Computed values

rocksalt HgS in Fm-3m, at 2 gigapascals | GGA-PBEsol | D(E) averaged from about 0.2 eV below to about 0.2 eV above E_F 0.471 states/eV per atom | mean Fermi velocity ⟨v_F⟩ 5.546 10⁵ m/s
Cd3Mg4O7 in Imm2, +1% uniaxial strain along [010] | PET-OMat-S (machine-learned potential) | cell volume per atom 14.2 Å3/atom
orthorhombic ZrTi2NbN4 in Cmmm | GGA-PBEsol | ΔE_f -1.72 eV atom⁻¹
trigonal MoSTe in P3m1 | rev-vdW-DF2 | lattice parameter a 3.357 Å | lattice parameter c 26.43 Å | volumetric mass density 6.583 g/cm^3 | ⟨d_NN⟩ 2.556 Å | shortest S nearest-neighbour distance 2.429 Å | longest S bond length in the first coordination shell 2.454 Å
trigonal SiGe7 in P3m1, under uniaxial strain of -1.5% in the [0001] direction | PET-OMAD-S (machine-learned potential) | strain energy 2.058 meV atom⁻¹ | uniaxial stress (tension positive) -1.991 GPa
tetragonal Na3TaO8 in I-42m | mBJ (remark: doubtful) | hole effective mass m_h* harmonically averaged over directions 7.672 mₑ
ZnCd3S4 in Pm, P1 order with 42% unlike pairs | AM05 | energy relative to the ordered Cm structure -2.458 meV atom⁻¹
orthorhombic RuRhCo2Al4 in Pmm2, under uniaxial strain of +1.6% in the [010] direction | PET-OMat-S (machine-learned potential) | cell volume per atom 12.7 Å3/atom
monoclinic HfMoO5 in Pm, ε_biax = +3% in the (001) plane, all other strains zero | PET-OMat-S+D3(BJ) (machine-learned potential) | strain energy 23.29 meV atom⁻¹ | average of the two in-plane principal stresses (tension taken as positive) 8.460 GPa
ZrSiS in P4/nmm | PBE+D3(BJ) | cell volume per atom 16.6 Å3/atom [expt.: volume = 16.95 Å³/atom (diffraction)]
trigonal Pd2NiSi6 in P-3m1 | GGA-PBE | cell volume per atom 15.5 Å3/atom
L11 CoPt in R-3m | GGA-PBE | cell volume per atom 13.6 Å3/atom [expt.: CoPt (P4/mmm): volume = 13.34 Å³/atom (diffraction)]
Bi2SeTe2, sheet | GGA-PBE | EA 4.64 eV
GeSb2Te4, 2D sheet | HSE (remark: doubtful) | EA 4.73 eV
Mn2VSbTe5, 2D sheet | GGA-PBEsol | lattice parameter a 4.015 Å | ⟨d_NN⟩ 2.812 Å | height difference Δz between the highest and lowest atoms 13.44 Å
Hf3SnO8 in I-42m | rVV10+U | cell volume per atom 11.7 Å3/atom
LiNbO3-type ZnTiO3 in R3c, +0.5% uniaxial strain along [1-100] | GGA-PBE (remark: doubtful) | electron effective mass 2.07 mₑ
Gd2Si3N4O3 in P-421m | PBE+U | highest spin magnetic moment among all atomic sites 6.850 μB
Al4TeSeS2 in P3m1 | PET-OMAD-S+D3(BJ) (machine-learned potential) (remark: without LO-TO splitting) | ω_max(Γ) 469 cm-1
half-Heusler HfPdSn in F-43m | r²SCAN | hole effective mass m_h* harmonically averaged over directions 0.459 mₑ
wurtzite BP in P63mc | GGA-PBEsol | lowest zone-center optical phonon frequency (negative if imaginary) 209.6 cm-1 | average high-frequency dielectric constant 9.290 [expt.: BP (zinc-blende, F-43m): electronic permittivity = 8.2]
trigonal SnGe7 in P3m1, (0001)-plane biaxial strain: -1.5% | GFN1-xTB (tight binding) | strain energy 4.334 meV atom⁻¹ | average of the two in-plane principal stresses (tension taken as positive) -1.872 GPa
orthorhombic ScPb2NbO6 in Amm2, (001)-plane biaxial strain: +2% | GGA-PBEsol | calculated E_gap 2.66 eV [expt.: unstrained ScPb2NbO6 (alloy, Pm-3m): band gap = 3.2 eV (optical absorption edge)]
trigonal In4Se3S in P3m1 | PBE+D3 | cell volume per atom 29.0 Å3/atom